Calculated properties

crystal; space group; system; method; result; observed
ordered Mg2Ge0.5Si0.5O4; F-43m; -; WC; theoretical min. direct gap 3.962 eV; -
wurtzite CdO; P63mc; -; LDA; atomic volume 16 Å^3/atom; CdO (Fm-3m): volume 12.95 Å³/atom (diffraction)
V2O5; -; nanosheet; revPBE; EA 6.9 eV; -
Pb7Bi4Se13; C2/m; -; LDA; electron effective mass 0.12 m_0; -